Simulation summary

Hf$_{3}$TiN$_{4}$ (R$\bar{3}$m), under biaxial strain of +3% in the (0001) plane
functional: DFT-r2SCAN
atomic volume: 11.4 Å³/atom

InAl$_{2}$P$_{2}$N (P3m1)
functional: PET-MAD-S 1.6 (machine-learned potential)
atomic volume: 18.6 Å³/atom

IrWO$_{5}$ (Amm2), under biaxial strain of +0.8% in the (001) plane
functional: MACE-MPA-0 (machine-learned potential)
atomic volume: 13.8 Å³/atom

TaNbO$_{5}$ (Pm), +1% uniaxial strain parallel to [001]
functional: DFT (LDA)
atomic volume: 13.3 Å³/atom

AgCo$_{2}$Al$_{6}$ (P4/mmm), at 4 gigapascals
functional: EAM (force field)
remark: doubtful: it relaxed to a cell whose proportions differ from the given one's by over 8%
atomic volume: 17.3 Å³/atom

LaRuSi (P4/nmm), under biaxial strain of -3% in the (001) plane
functional: DFT-PBEsol
atomic volume: 20.1 Å³/atom
lab value: unstrained LaRuSi (P4/nmm): volume = 20.92 Å³/atom (diffraction)

Mn$_{3}$AlC (Pm$\bar{3}$m), at 10 gigapascals
functional: DFT-PBE
atomic volume: 10.5 Å³/atom

MgLa$_{6}$In (P4/mmm)
functional: DFT-PBEsol
atomic volume: 31.1 Å³/atom

In$_{3}$Al$_{3}$N$_{5}$P (P3m1), under biaxial strain of -0.75% in the (0001) plane
functional: PET-MAD-S 1.6 (machine-learned potential)
atomic volume: 14.2 Å³/atom

Co$_{2}$Ag$_{2}$In$_{3}$Al$_{3}$ (Pm), under biaxial strain of -3% in the (001) plane
functional: DFT-PBEsol
atomic volume: 17.0 Å³/atom

PtAs (P6$_{3}$/mmc)
functional: DFT-PBEsol
atomic volume: 17.6 Å³/atom

CsBiZr$_{2}$O$_{6}$ (P4/mmm)
functional: DFT-PBE
atomic volume: 14.8 Å³/atom

ScAlN$_{2}$ (Pmmn)
functional: DFT-PBEsol
atomic volume: 9.8 Å³/atom

NiFe (P4/nmm), started as P4/nmm
functional: PET-OMat-S (machine-learned potential)
atomic volume: 11.2 Å³/atom
lab value: NiFe (P4/mmm): volume = 11.49 Å³/atom (diffraction)

willemite-II silicon nitride, under biaxial strain of -4.5% in the (110) plane
functional: GFN1-xTB (tight binding)
atomic volume: 9.8 Å³/atom
lab value: unstrained Si3N4 (P63/m): volume = 10.40 Å³/atom (295 K, diffraction)

Li5NCl2 (R-3m), +1.5% uniaxial strain along [1-100]
functional: DFT-r2SCAN
atomic volume: 13.6 Å³/atom